Simulation summary

With linear response in r²SCAN, we obtain for intermetallic Ba2SrCa [Fm-3m] an electron-phonon coupling constant λ (r2SCAN) of 0.40.
With DFT (r2SCAN), we obtain for lithium niobium boride (LiNbB4) [P6/mmm] a volume of 9.3 A^3/atom.
Calculations on palladium hafnium telluride (PdHfTe2) [P3m1] with r²SCAN+rVV10 (remark: without LO-TO splitting) yield an ω_max(Γ) of 191 cm^-1.
With DFT (r2SCAN), we obtain for lithium beryllium silicide (Li2Be3Si) [P-3] a volume of 12.5 A^3/atom.
With DFT (r2SCAN), we obtain for rubidium potassium copper hydride (RbKCu2H4) [Imm2] a formation energy of -0.20 eV atom⁻¹.
With r²SCAN+rVV10, harmonic, we obtain for Na3AgBr4 [Pm-3m] (element: Ag) a lowest optical phonon frequency ω_opt(Γ) in r2SCAN (< 0 if imaginary) of 38 cm^-1, a frequency of the top phonon branch at Γ at the r2SCAN level, ignoring LO-TO splitting of 174 cm^-1, a lowest cell-doubling phonon frequency (r2SCAN, negative if imaginary) of 30 cm^-1, a r²SCAN minimum phonon frequency (negative if imaginary, otherwise set to 0) of 0 cm^-1, a highest frequency in the r²SCAN phonon dispersion of 211 cm^-1 and a phonon DOS centroid (r2SCAN) of 110 cm^-1.
Calculations on Na2GeSeCl2 [P21/m] with r²SCAN+rVV10 yield a mass density of 3.29 g/cm³, an energy relative to the most stable decomposition products of 37 meV atom⁻¹ and a cohesive energy of the solid of 3.42 eV atom⁻¹.
With hybrid DFT (HSE06), we obtain for potassium calcium iodide (KCaI3) [Cmcm] a theoretical direct band gap of 4.77 eV.
Calculations on KCu4P2 [R-3m] with r²SCAN+rVV10 yield a minimum plasma energy over polarizations of 0.18 eV, a total solar absorptance of a smooth, flat surface of 56 %, a Q_LSP (−ε′/ε″) at 633 nm of 0.00 and a reflectance (633 nm) of 33 %.
With r²SCAN+rVV10, we obtain for Y2PCl2 [R-3m] a ratio of the second-largest to the largest principal plasma energy of 1.
With DFT (r2SCAN), we obtain for Li2Ge4O9 [Pca2_1] a mass density of 4.34 g/cm³, an energy relative to the most stable decomposition products of 17 meV atom⁻¹ and a cohesive energy of the solid of 4.88 eV atom⁻¹.
With DFT (PBE), we obtain for lithium aluminum boride (Li5AlB2) [P3m1] a mass density of 1.14 g/cm³, an energy relative to the most stable decomposition products of 52 meV atom⁻¹, a cohesive energy of the solid of 3.09 eV atom⁻¹ and a N(E_F) of 0.32 per eV per atom.
Calculations on CaOsAsF [P4/nmm] with DFT (r2SCAN) yield a r2SCAN electron-phonon resistivity at room temperature in the lowest-resistivity direction of 24.69 μΩ cm, a resistivity ratio of the least conductive to the most conductive direction at the r2SCAN level of 465.91, a phonon contribution to the resistivity at 77 K (Ziman formula, r2SCAN meta-GGA) of 6.91 μΩ cm, a phonon-limited temperature coefficient of resistivity α (r2SCAN, 300 K) of 0.353 % per K, a τ_Drude(300 K) of 16.4 fs and a Drude plasma frequency calculated with r2SCAN of 2.84 eV.
With DFT (LDA), we obtain for intermetallic HfMo8Ga [R-3m] an attenuation length at a wavelength of 30.4 nm from time-dependent DFT of 5.7 nm, an attenuation length at a wavelength of 58.4 nm from time-dependent DFT of 7.2 nm, a reflectivity at 30.4 nm (TDDFT) of 4.45 % and a reflectivity at 58.4 nm (TDDFT) of 29.3 %.
With r²SCAN+rVV10, we obtain for tungsten rhenium telluride (WReTe2) [Pm] a mass density of 9.62 g/cm³, a cohesive energy of the solid of 5.41 eV atom⁻¹ and a N(E_F) of 0.20 per eV per atom.
Calculations on Ga3Al2P3S3 [Pmm2] with DFT (r2SCAN) yield a volume of 21.2 A^3/atom.
With DFT (r2SCAN), we obtain for β-VO(PO4) a κ_L along the highest-κ direction at room temperature (r2SCAN, BTE) of 9.36 W/m·K, a mean free path above which phonons carry half of the heat at room temperature (Boltzmann transport, r²SCAN) of 15.9 nm, an isotopically pure average lattice thermal conductivity at room temperature (r2SCAN, BTE) of 5.35 W/m·K and a τ_4ph⁻¹/τ_tot⁻¹ for heat-carrying modes (r2SCAN-BTE, T = 300 K) of 11 %.
With DFT (r2SCAN), we obtain for Ba2PdRhN2 [Pmmm] a volume of 20.8 A^3/atom.
With DFT (r2SCAN), we obtain for cesium rubidium molybdenum oxide (Cs2Rb2MoO5) [C2] a formation energy of -1.96 eV atom⁻¹.
With DFT (r2SCAN), we obtain for ScTa2O2N3 [Cmcm] a volume of 12.9 A^3/atom.
With DFT (r2SCAN), we obtain for CsRbS [P4/nmm] an electronic contribution to the dielectric constant from r2SCAN of 3.45.
Calculations on lanthanum rhodium silicide (LaRh2Si2) [I4/mmm] with DFT (r2SCAN) yield an electrical resistivity of a square nanowire 8 nm wide at room temperature (r2SCAN) of 23.8 μΩ cm.
With DFT (PBEsol), we obtain for intermetallic V2TcRu [Fm-3m] a ρ(300 K) of 34.6 μΩ cm.
Calculations on PbPoF6 [Fm-3m] with r²SCAN+rVV10 yield a formation energy of -2.38 eV atom⁻¹.
With r²SCAN+rVV10, we obtain for FeOCl-type ZrNBr a volume of 21.5 A^3/atom. When it is measured, the volume is 21.37 Å³/atom (diffraction).
Calculations on actinium bismuth selenide (AcBiSe) [I4/mmm] with DFT (r2SCAN) yield a total solar absorptance of a smooth, flat surface of 46 %, a daylight transmittance at a film thickness of 200 nm of 4 % and a ratio of the second-largest to the largest principal plasma energy of 1.
With DFT (r2SCAN), we obtain for barium palladium sulfide (BaPdS2) [Cmcm] a static ε_r of 22.9.
Calculations on manganese bromide (MnBr3) [R3] with r²SCAN+rVV10 yield a volume of 27.1 A^3/atom.
With hybrid DFT (HSE06), we obtain for K2SnAs2O6 [R-3m] a theoretical direct band gap of 4.46 eV, a mass density of 4.35 g/cm³ and an energy relative to the most stable decomposition products of 13 meV atom⁻¹.
With hybrid DFT (HSE06), we obtain for sodium aluminum sulfide (NaAlS2) [Cc] a theoretical bandgap energy of 4.36 eV.
With DFT (r2SCAN), we obtain for LaSbO4 [C2/c] a volume of 13.4 A^3/atom.
Calculations on NaLi2Cu2S3 [P-3m1] with DFT (r2SCAN) yield a minimum plasma energy over polarizations of 0.26 eV, a total solar absorptance of a smooth, flat surface of 61 % and a ratio of the second-largest to the largest principal plasma energy of 1.